At the DFT-PBEsol level, orthorhombic Hf₂ZrTiO₈ (space group Cmm2) shows a calculated smallest valence-to-conduction band gap at the same k-point of 2.623 eV.

At the DFT-PBEsol level, Y3GaO6 (space group Cmc21) (at 8 GPa) shows a calculated smallest valence-to-conduction band gap at the same k-point of 4.050 eV. When Y3GaO6 (Cmc21) at ambient pressure is measured, the band gap is 5.49 eV (powder, UV-visible absorption).

At the DFT-r2SCAN level, monoclinic BiInS₃ (space group P2₁/m) (-0.8% biaxial strain in the (010) plane) shows a calculated smallest valence-to-conduction band gap at the same k-point of 1.919 eV. As measured, BiInS3 (Pnma) has a band gap of 1.3 eV (film, 500 nm, optical absorption).

At the DFT-r2SCAN level, orthorhombic Rb₂K₂Sr₃CaP₄ (space group Fmm2) shows a calculated smallest valence-to-conduction band gap at the same k-point of 1.640 eV.

At the DFT-HSE06 level, tetragonal Ga₄PAs₂Sb (space group I4̄2m) (on the lattice of Al4PAs2Sb) shows a calculated smallest valence-to-conduction band gap at the same k-point of 1.220 eV.

According to SCAN+rVV10, monoclinic Al₂Se₅ (space group C2/m) has a calculated smallest valence-to-conduction band gap at the same k-point of 1.784 eV.

According to DFT-PBEsol, LaLuY2O6 (space group Pm) (-0.5% uniaxial strain along [100]) has a calculated smallest valence-to-conduction band gap at the same k-point of 4.038 eV.

At the DFT-PBEsol level, rhombohedral AlBN₂ (space group R3m) (at 10 GPa) shows a calculated smallest valence-to-conduction band gap at the same k-point of 3.588 eV.

At the DFT-HSE06 level, KMgPCl6 (space group P312) shows a calculated smallest valence-to-conduction band gap at the same k-point of 4.120 eV.

According to LMBJ, MgCdZn2Se2S2 (space group C2) (-1.5% biaxial strain in the (001) plane) has a calculated smallest valence-to-conduction band gap at the same k-point of 3.148 eV.

At the r²SCAN+SOC level, tetragonal Sr₄SbPBr₂ (space group I4̄m2) (at 2 GPa) shows a calculated smallest valence-to-conduction band gap at the same k-point of 1.209 eV.

According to r²SCANh, trigonal GaAl₂NP₂ (space group P3m1) (+1% biaxial strain in the (0001) plane, other dimensions held) has a calculated smallest valence-to-conduction band gap at the same k-point of 1.028 eV.

At the DD-r²SCANH level, Y2SSe2 (space group Immm) shows a calculated smallest valence-to-conduction band gap at the same k-point of 2.732 eV.

According to B1WC, trigonal SrGaPO (space group P3m1) (on the lattice of BaGaPO) has a calculated smallest valence-to-conduction band gap at the same k-point of 2.277 eV.

At the DFT-HSE06 level, tetragonal ordered AlAs₀.₈Sb₀.₂ (space group I4̄m2) (+0.5% uniaxial strain along [001]) shows a calculated smallest valence-to-conduction band gap at the same k-point of 1.846 eV.

At the DFT-r2SCAN level, monoclinic Au₂In₂TeSe₃ (space group C2) shows a calculated smallest valence-to-conduction band gap at the same k-point of 1.096 eV.

At the PBE0 level, tetragonal ordered GaP₀.₂As₀.₈ (space group I4̄) (on the lattice of In5PAs4) shows a calculated smallest valence-to-conduction band gap at the same k-point of 0.416 eV. As measured, unstrained GaP0.2As0.8 (alloy, F-43m) has a band gap of 1.62 eV (300 K).

According to HSE03, trigonal Cd₂SnSSe₂ (space group P3m1) has a calculated smallest valence-to-conduction band gap at the same k-point of 1.701 eV and an orientationally averaged effective hole mass (harmonic average) of 0.591 mₑ.

At the DFT-HSE06 level, t-hafnium dioxide (+1.5% biaxial strain in the (110) plane) shows a calculated smallest valence-to-conduction band gap at the same k-point of 6.407 eV. As measured, unstrained HfO2 (phase not stated) has a smallest direct gap of 5.9 eV.

According to DFT-HSE06, rhombohedral NaBiSe₂ (space group R3m) has a calculated smallest valence-to-conduction band gap at the same k-point of 1.852 eV and an orientationally averaged effective hole mass (harmonic average) of 0.707 mₑ.

At the GW (G0W0 from HSE06) level, monoclinic InAl₃AsSb₃ (space group Cm) (at 1 GPa) shows a calculated smallest valence-to-conduction band gap at the same k-point of 1.347 eV.

At the WC level, Ca2Al2Se5 (space group P-3m1) shows a calculated smallest valence-to-conduction band gap at the same k-point of 0.699 eV.

According to HISS, CsK4CuO2Se (space group P4/mmm) (+0.75% uniaxial strain along [001]) has a calculated smallest valence-to-conduction band gap at the same k-point of 3.118 eV.

According to DSH, trigonal Zr₃SSe₅ (space group P3m1) (+2% biaxial strain in the (0001) plane) has a calculated smallest valence-to-conduction band gap at the same k-point of 1.787 eV.